DFT results

Compound & Symmetry & Case & experimental value & Method & Calculated least direct gap [eV] \\
\hline
ReO3-type uranic oxide & - & - & UO3 (P21): band gap = 2.17 eV (experimental value quoted from Idriss) & HSE & 3.59 \\
Y3InO6 & Pcca & no spin & Y1.5In0.5O3 (alloy, Ia-3): band gap = 4.7 eV (film, UV-vis transmission) & r²SCAN & 3.53 \\